DFT results

| Compound | Space group | Case | Theory | Remark | Result | experimental value |
|---|---|---|---|---|---|---|
| B₆Cr₂Th | Immm | - | r2SCAN meta-GGA | - | V/N 9.4 A^3/atom | volume = 9.67 Å³/atom (diffraction) |
| Ar₂F₆PTl | P3̄m1 | - | r2SCAN meta-GGA | - | magnetization M 0.00 Bohr magnetons per atom | - |
| CoCuF₇Sr | C2/c | - | r2SCAN meta-GGA | - | density 4.05 g cm⁻³; energy above the convex hull of competing phases 23 meV/atom; cohesive energy 4.33 eV per atom | - |
| Ba₃Er₂O₆ | R3̄c | - | r2SCAN meta-GGA | 4f moments left out | magnetization M 0.00 Bohr magnetons per atom | - |
| Al₂Ge₂La | R3̄m | - | DFT (PBE) | - | magnetization M 0.00 Bohr magnetons per atom | - |
| I₂Pb₈Te₇ | Cm | - | DFT (PBEsol) | - | magnetization M 0.00 Bohr magnetons per atom | - |
| Cs₂F₆LiLu | Fm3̄m | - | DFT (PBE) | - | calculated Eg^dir 6.71 eV | - |
| Au₂BiCs₂ | C2/c | - | r2SCAN meta-GGA | - | magnetization M 0.00 Bohr magnetons per atom | - |
| Cr₂O₄(OH)·H₂O | P1 | - | HSE06 hybrid DFT | - | calculated Eg^dir 2.60 eV | - |
| Br₃ClH₄NP | P1̄ | - | r2SCAN+D4 | - | calculated Eg^dir 3.23 eV | - |
| CaF2·5H2O | C2 | - | r2SCAN+D3 | - | magnetization M 0.00 Bohr magnetons per atom | - |
| GeI₂Y₂ | R3̄m | - | DFT (PBE) | - | calculated electronic band gap 0.20 eV | - |
| CoF₄Rb | Cmcm | - | r2SCAN+U | - | V/N 16.2 A^3/atom | - |
| CoRb₂Se₂ | Ibam | - | r2SCAN+rVV10 | - | density 4.16 g cm⁻³; energy above the convex hull of competing phases -50 meV/atom; cohesive energy 3.40 eV per atom | - |
| Cs2CuAuO2 | Imm2 | - | DD-r2SCANH with spin-orbit coupling | - | calculated electronic band gap 3.24 eV | - |
| alpha-phosphorus(V) nitride | C2/c | - | r2SCAN meta-GGA | - | compression modulus 153 GPa | P3N5 (Imm2): bulk modulus = 130.3 GPa (powder, high-pressure XRD) |
| KPSr | P6₃/mmc | - | r2SCAN meta-GGA | - | density 2.99 g cm⁻³; energy above the convex hull of competing phases 291 meV/atom; cohesive energy 2.64 eV per atom | - |
| potassium triiodide | Pnma | - | r2SCAN+rVV10 | - | formation energy -0.87 eV per atom | KI3 (phase not stated): formation enthalpy = -320.5 kJ/mol (298 K) |
| RbS | P6̄2m | - | r2SCAN+rVV10 | - | compression modulus 20 GPa | - |
| Rb2AgVS4 | Fddd | - | r2SCAN meta-GGA | - | V/N 28.6 A^3/atom | volume = 28.16 Å³/atom (diffraction) |
| Y2V2O3Se2 | I4/mmm | double counting: following, kelvin: 600 | PBEsol+DMFT at 600 K | - | share of the density of states projected onto magnetic ions at the poorer edge of that gap 77 % | - |
| Ni6CoO8 | Immm | - | r2SCAN meta-GGA | - | density 6.32 g cm⁻³; energy above the convex hull of competing phases 41 meV/atom; cohesive energy 4.84 eV per atom | - |
| AsNiTi | P4/nmm | - | r2SCAN+rVV10 | - | formation energy -0.81 eV per atom | - |
| Al₂LaPd₃ | P6mm | - | r2SCAN meta-GGA | - | magnetization M 0.00 Bohr magnetons per atom | - |
| HHfNO | Pnma | - | HSE06 hybrid DFT | - | calculated electronic band gap 4.34 eV | - |
| ScTa3N4 | P63/mmc | - | DFT (PBE) | - | formation energy -1.38 eV per atom | - |
| Br₃Cs₄RaSb | R3m | - | r2SCAN+rVV10 | - | magnetization M 0.00 Bohr magnetons per atom | - |
| wurtz-stannite Cu₂MnS₄Si | - | - | DFT (PBE) | - | density 3.76 g cm⁻³; energy above the convex hull of competing phases -2 meV/atom; cohesive energy 3.98 eV per atom | density = 3.8 g/cm³ (orthorhombic) |
| BiClO₂Sr | I4₁/amd | - | r2SCAN+rVV10 | - | magnetization M 0.00 Bohr magnetons per atom | - |
| AgF₄Tl | I4₁/amd | - | r2SCAN meta-GGA | - | density 7.70 g cm⁻³; energy above the convex hull of competing phases 26 meV/atom; cohesive energy 3.13 eV per atom; Fermi-level density of states 0.19 per eV per atom | - |
| AlMgTi₆ | P6̄m2 | - | r2SCAN meta-GGA | - | formation energy -0.06 eV per atom | - |
| chromium(IV) oxide | I4/m | - | r2SCAN+U | - | formation energy -1.99 eV per atom | CrO2 (P42/mnm): formation enthalpy = -585 kJ/mol |